Hf3Pd5 (P4/mmm) by DFT-LDA → density of states within about 0.2 eV of the Fermi level 0.501 states/eV per atom
orthorhombic TaV3Ni4 (Pmm2) by r2SCAN meta-GGA → volume 12 Å³/atom
rhombohedral Cd3Al2O6 (R3m) by MACE-MPA-0 (machine-learned potential) → volume 13 Å³/atom
hexagonal CsPo (P63/mmc) by r2SCAN+SOC → calculated band gap 0.0 eV
Au4Ag4Si (I4/mmm) by r2SCAN meta-GGA → density of states within about 0.2 eV of the Fermi level 0.267 states/eV per atom
CaY2Au2AgIn3 (Cm) by r2SCAN meta-GGA → density of states within about 0.4 eV of the Fermi level 0.426 states/eV per atom, energy relative to the Amm2 order -3.657 meV/atom
orthorhombic TaMoN2 (Pmma) by DFT (PBEsol) → bulk modulus 367 GPa
hexagonal BiF3 (bismuth trifluoride) (P63/mmc) by HSE06 hybrid DFT → onset of strong absorption (10 per μm) 6.806 eV, reflectance at 589 nm 8.252 %, refractive index at 589 nm 1.806, extinction coefficient at 589 nm 0.000, refractive index at 193 nm 2.394, extinction coefficient at 193 nm 0.000; vs measured: BiF3 (phase not stated): refractive index = 1.74 (at 589 nm)
monoclinic CoCu5 (C2/m) by PBEsol+DMFT → largest lasting moment of a d shell in the paramagnet 1.053 μB, largest instantaneous moment of a d shell 1.610 μB, mass enhancement of the quasiparticles 2.658
tetragonal Ta4TiCrFe2 (P4/mmm) by DFT (PBEsol) → density of states within about 0.2 eV of the Fermi level 0.587 states/eV per atom, spin polarisation near the Fermi level 11.23 %, largest spin moment on one atom 0.555 μB, orbital moment of the most magnetic element 0.015 μB
Ta4VCr5 (P4/mmm) by MACE-MPA-0 (machine-learned potential) → shear modulus (Hill average) 85.95 GPa, Young's modulus (Hill average) 230.2 GPa, elastic constant C11 437.9 GPa, elastic constant C12 135.8 GPa, elastic constant C13 140.9 GPa, elastic constant C33 433.2 GPa
cubic Laves phase HfW2 by PET-OMAD-S (machine-learned potential) → volume 18 Å³/atom; vs measured: volume = 18.23 Å³/atom (diffraction)
orthorhombic MgIn2SnN4 (Pmm2) by PET-MAD-S 1.6 (machine-learned potential) (remark: without LO-TO splitting) → highest zone-center phonon frequency 649 cm-1
tetragonal VCr7 (I4/mmm), P = 2 GPa by HSE06 hybrid DFT → density of states within about 0.2 eV of the Fermi level 0.426 states/eV per atom
tetragonal V5MoSi2 (P-4m2) by mBEEF → volume 13 Å³/atom
tetragonal W3MoCu2Al10 (P4/mmm), -0.5% biaxial strain parallel to (001) by r2SCAN meta-GGA → strain normal to the (001) plane 0.224 %
orthorhombic NbNi2Al8 (Immm), +3% biaxial strain parallel to (100) by PET-OMAD-S (machine-learned potential) → volume 15 Å³/atom
tetragonal ScPd4ZnGa2 (P4/mmm), P4/mmm ordered phase, 100% dissimilar pairs by PBEsol+DMFT → calculated band gap 0.0 eV
cubic VCu7 (Fm-3m) by DFT (PBEsol) → bulk modulus 159 GPa
monoclinic Nb3PdO8 (Cm), in the Nb3NiO8 lattice by DFT (PBEsol) → density of states within about 0.4 eV of the Fermi level 0.253 states/eV per atom
NiAs-type zirconium monotelluride (P63/mmc) by DFT (PBEsol) (remark: doubtful) → mean Fermi velocity 3.289 10⁵ m/s
Pb2TeSe (P4/mmm), on the lattice of Ba2TeSe by r2SCAN+rVV10 → calculated band gap 0.0 eV; vs measured: unstrained PbSe0.5Te0.5 (alloy, Fm-3m): band gap = 0.3 eV (300 K, optical gap)
hexagonal CoIn8 (P-62m), +1.5% biaxial strain parallel to (0001) by MS-B86bl → density of states within about 0.2 eV of the Fermi level 0.436 states/eV per atom
orthorhombic GaAl5As6 (Pmm2), +2.4% biaxial strain parallel to (001), zero out-of-plane strain by DFT (PBEsol) → calculated smallest direct gap 1.155 eV
monoclinic KTlO (C2/m), under uniaxial strain of -2.4% in the [010] direction by WC → mean electron effective mass 0.38 m_e
cubic MoMnFeZn (F-43m), -4.5% biaxial strain parallel to (001), zero out-of-plane strain by CHGNet 0.3.0 (machine-learned potential) → energy relative to the unstrained cell 62.11 meV/atom, mean in-plane stress, positive in tension -19.48 GPa
monoclinic Ge (germanium) (C2/m) by r2SCAN meta-GGA → density 5.070 g/cm³, mean distance to the nearest neighbour 2.440 Å, lattice constant a 14.43 Å, lattice constant b 4.020 Å, lattice constant c 6.608 Å, β of the conventional cell 96.83 °; vs measured: Ge (Fd-3m): density = 5.33 g/cm³ (300 K)
Fe4PtNi3 (C2/m) by EAM (force field) → volume 11 Å³/atom
BaNiGe2 (Cmcm), on the lattice of CaNiGe2 by BLYP → calculated band gap 0.0 eV
monoclinic C24H16S2 (P21/c), P = 1.5 GPa by rVV10 → hole mass (harmonic mean over directions) 1.909 m_e
ZrSnPt3Se10 (P3m1), -0.8% biaxial strain in the (0001) plane by r2SCAN+D3(BJ) → density of states within about 0.4 eV of the Fermi level 0.116 states/eV per atom, energy relative to the unstrained cell 1.494 meV/atom, mean in-plane stress, positive in tension -1.325 GPa
tetragonal Na2MgH4 (I4/mmm) by HSE06 hybrid DFT → elastic constant C33 60.11 GPa, elastic constant C44 27.18 GPa, Poisson's ratio (Hill average) 0.195, longitudinal speed of sound in a polycrystal 6.720 km/s, transverse speed of sound in a polycrystal 4.138 km/s, elastic Debye temperature 588.5 K